We ran hybrid DFT (HSE06) on Er substituting for Y (6-fold site) in Cu1 O6 Y3 (P-1) (1 in 9) (remark: doubtful) and found that its calculated largest eigenvalue gap in the neighborhood of the Fermi level is 3.151 eV.
When a neutral S-on-Se antisite (site 2 of 3) in ordered GeS₀.₂₅Se₀.₇₅ (P2₁/m) (32-atom cell) is calculated with rMS-RPBEl, the calculated largest eigenvalue gap in the neighborhood of the Fermi level is 1.045 eV and the calculated HOMO-LUMO energy gap ΔEHL is 1.045 eV. Measurements on GeS0.25Se0.75 (alloy, Pnma) find a band gap of 1.27 eV (nanostructure, diffuse reflectance).
When Ni2GeO4 (Fd-3m) is calculated with DSH, the calculated largest eigenvalue gap in the neighborhood of the Fermi level is 4.358 eV, the calculated HOMO-LUMO energy gap ΔEHL is 4.358 eV and the max. atomic spin moment ms is 1.827 μB. As measured, Ni2GeO4 (Fd-3m) has an ordered moment of 2.2 μB (cubic, for Ni, 4.2 K).
When a neutral O monovacancy (site 4 of 4) in O8 Pb2 Te1 U1 (P2₁/c) (24-atom cell) is calculated with DSH, the calculated largest eigenvalue gap in the neighborhood of the Fermi level is 4.322 eV and the calculated HOMO-LUMO energy gap ΔEHL is 4.322 eV.
When BaAu2SiS3Se (P1) is calculated with hybrid DFT (HSE06), the calculated largest eigenvalue gap in the neighborhood of the Fermi level is 1.848 eV and the calculated HOMO-LUMO energy gap ΔEHL is 1.848 eV.
When In substituting for Si in HP3-silicon(IV) sulfide (1 in 16) is calculated with DD-r²SCANH (remark: doubtful: the k-mesh, or the interpolation on it, may be too coarse), the calculated largest eigenvalue gap in the neighborhood of the Fermi level is 3.995 eV and the calculated HOMO-LUMO energy gap ΔEHL is 0.638 eV.
We ran PBE0 on a neutral P-on-Al antisite in Al2 Ga3 P3 Sb2 (Cm) (30-atom cell) and found that its calculated largest eigenvalue gap in the neighborhood of the Fermi level is 1.258 eV and its calculated HOMO-LUMO energy gap ΔEHL is 1.258 eV.
When B substituting for Si (site 7 of 9) in Si (P21/m) (1 in 36) is calculated with DFT (r2SCAN), the calculated largest eigenvalue gap in the neighborhood of the Fermi level is 0.986 eV and the calculated HOMO-LUMO energy gap ΔEHL is 0.000 eV. Experiment gives undoped Si (phase not stated) a band gap of 1.12 eV (indirect, intrinsic).
We ran mBEEF on C substituting for O (site 1 of 2) in orthorhombic perovskite scandium orthoaluminate (4.17% C) (remark: doubtful) and found that its calculated largest eigenvalue gap in the neighborhood of the Fermi level is 1.943 eV.
We ran mBEEF on Al4 In3 N7 (Imm2) and found that its calculated largest eigenvalue gap in the neighborhood of the Fermi level is 1.246 eV and its calculated HOMO-LUMO energy gap ΔEHL is 1.246 eV.
When neutral interstitial He in As2 Hg1 Sn1 (I-42d) (32-atom cell) is calculated with B3LYP (remark: doubtful: the k-mesh, or the interpolation on it, may be too coarse), the calculated largest eigenvalue gap in the neighborhood of the Fermi level is 0.293 eV and the calculated HOMO-LUMO energy gap ΔEHL is 0.293 eV.
We ran hybrid DFT (HSE06) on P substituting for O in rh-diindium trioxide (1 in 18) and found that its calculated largest eigenvalue gap in the neighborhood of the Fermi level is 0.719 eV, its calculated HOMO-LUMO energy gap ΔEHL is 0.719 eV, its total magnetization of the cell is 1 μB and its max. atomic spin moment ms is 0.534 μB. As measured, undoped In2O3 (corundum type, R-3c) has a band gap of 3.0 eV (approximate).
We ran DFT (r2SCAN) on ordered MoS₁.₅Te₀.₅ (Pmm2) and found that its calculated largest eigenvalue gap in the neighborhood of the Fermi level is 0.499 eV and its calculated HOMO-LUMO energy gap ΔEHL is 0.499 eV.
We ran r²SCAN+SOC on Ba1 Mg1 S4 Si1 (P2₁/m) and found that its calculated largest eigenvalue gap in the neighborhood of the Fermi level is 2.961 eV and its calculated HOMO-LUMO energy gap ΔEHL is 2.961 eV.
We ran DFT (PBEsol) on Ba substituting for Ac in Ac1 Bi1 K2 Se4 (P2/m) (1 in 4) and found that its calculated largest eigenvalue gap in the neighborhood of the Fermi level is 1.706 eV and its calculated HOMO-LUMO energy gap ΔEHL is 0.000 eV.
When Sn substituting for Ga (next to 2 As and 2 P) in Ga2Al4P3As3 (Pmm2) (1 in 4) is calculated with hybrid DFT (HSE06), the calculated largest eigenvalue gap in the neighborhood of the Fermi level is 1.600 eV and the calculated HOMO-LUMO energy gap ΔEHL is 0.000 eV.
We ran vdW-DF2 on Sb substituting for Si (site 2 of 2) in Mg3 N8 Si3 Y2 (Pm) (1 in 6) and found that its calculated largest eigenvalue gap in the neighborhood of the Fermi level is 0.986 eV and its calculated HOMO-LUMO energy gap ΔEHL is 0.000 eV.
When ordered ZnSe₀.₇₅Te₀.₂₅ (Amm2) is calculated with hybrid DFT (HSE06), the calculated largest eigenvalue gap in the neighborhood of the Fermi level is 1.790 eV and the calculated HOMO-LUMO energy gap ΔEHL is 1.790 eV.
We ran HSE06+SOC on Se substituting for Br in Br2 Cl4 Cs2 Sn1 (I4/mmm) (1 in 8) (remark: doubtful: a hybrid seldom loses a moment, so this one has probably kept a false state from its start) and found that its calculated largest eigenvalue gap in the neighborhood of the Fermi level is 1.983 eV, its calculated HOMO-LUMO energy gap ΔEHL is 1.983 eV, its total magnetization of the cell is 0.084 μB and its max. atomic spin moment ms is 0.046 μB.
When monoclinic ruthenium tetraphosphide is calculated with DFT (PBEsol), the calculated largest eigenvalue gap in the neighborhood of the Fermi level is 0.664 eV and the calculated HOMO-LUMO energy gap ΔEHL is 0.664 eV. When it is measured, the band gap is 0.38 eV (r, CdP4 type, powder, 300 to 500 K, thermal gap, twice the resistivity activation energy, resistivity vs temperature).
We ran hybrid DFT (HSE06) on S substituting for Br in As3 Br1 O6 Pb2 (P2₁/m) (1 in 4) and found that its calculated largest eigenvalue gap in the neighborhood of the Fermi level is 2.478 eV, its calculated HOMO-LUMO energy gap ΔEHL is 1.651 eV, its total magnetization of the cell is 1 μB and its max. atomic spin moment ms is 0.814 μB.
When a neutral S-on-Se antisite in Al2 Ca1 S2 Se2 (Cccm) (56-atom cell) is calculated with DFT (PBEsol), the calculated largest eigenvalue gap in the neighborhood of the Fermi level is 3.121 eV and the calculated HOMO-LUMO energy gap ΔEHL is 3.121 eV.
When In substituting for Si in cubic barium silicide (1 in 16) is calculated with hybrid DFT (HSE06), the calculated largest eigenvalue gap in the neighborhood of the Fermi level is 0.216 eV and the calculated HOMO-LUMO energy gap ΔEHL is 0.000 eV. Experiment gives undoped BaSi2 (phase not stated) a band gap of 1.3 eV (approximate value).
We ran hybrid DFT (HSE06) on a neutral O vacancy in Cs2UO2Cl4 (C2/m) (36-atom cell) and found that its calculated largest eigenvalue gap in the neighborhood of the Fermi level is 2.614 eV, its calculated HOMO-LUMO energy gap ΔEHL is 0.947 eV, its total magnetization of the cell is 2 μB and its max. atomic spin moment ms is 1.382 μB.
We ran RS-DDH on O8 Sn1 Ti3 (P2) and found that its calculated largest eigenvalue gap in the neighborhood of the Fermi level is 4.102 eV and its calculated HOMO-LUMO energy gap ΔEHL is 4.102 eV.
We ran DFT (r2SCAN) on Y substituting for Ca in rubidium calcium hydride (RbCaH₃) (Pm-3m) (12.5% Y) and found that its calculated largest eigenvalue gap in the neighborhood of the Fermi level is 3.441 eV and its calculated HOMO-LUMO energy gap ΔEHL is 0.000 eV.
When a neutral Te monovacancy (6-fold site) in Cs1 Gd1 Te3 Zn1 (Cmcm) (36-atom cell) is calculated with hybrid DFT (HSE06), the calculated largest eigenvalue gap in the neighborhood of the Fermi level is 1.691 eV, the calculated HOMO-LUMO energy gap ΔEHL is 1.691 eV, the total magnetization of the cell is 42 μB and the max. atomic spin moment ms is 7.064 μB. In the lab, undoped Cs1 Gd1 Te3 Zn1 (Cmcm) shows a band gap of 2.13 eV (single crystal, single-crystal optical absorption).
When a neutral Zr monovacancy in Hf1 N2 O1 Zr1 (I4mm) (25-atom cell) is calculated with DFT (r2SCAN), the calculated largest eigenvalue gap in the neighborhood of the Fermi level is 1.842 eV and the calculated HOMO-LUMO energy gap ΔEHL is 0.000 eV.
When NaSeAsS (Cc) is calculated with hybrid DFT (HSE06), the calculated largest eigenvalue gap in the neighborhood of the Fermi level is 1.786 eV and the calculated HOMO-LUMO energy gap ΔEHL is 1.786 eV.
When molybdenum(IV) telluride (MoTe₂) (P-6m2) is calculated with hybrid DFT (HSE06), the calculated largest eigenvalue gap in the neighborhood of the Fermi level is 1.328 eV and the calculated HOMO-LUMO energy gap ΔEHL is 1.328 eV. In experiments on MoTe2 (2H, P63/mmc), the band gap is 1.0 eV (indirect, bulk).
When P substituting for Ga in α-Ga2O3 (R-3c) (1 in 16) is calculated with DFT (r2SCAN), the calculated largest eigenvalue gap in the neighborhood of the Fermi level is 2.026 eV and the calculated HOMO-LUMO energy gap ΔEHL is 1.486 eV. As measured, undoped Ga2O3 (α, corundum, R-3c) has a band gap of 5.1 eV.
We ran r²SCAN+D3(BJ) on Mo substituting for Ga in tetragonal silver gallium disulfide (1 in 10) (remark: doubtful) and found that its calculated largest eigenvalue gap in the neighborhood of the Fermi level is 0.764 eV. As measured, undoped AgGaS2 (I-42d) has a band gap of 2.62 eV (298 K).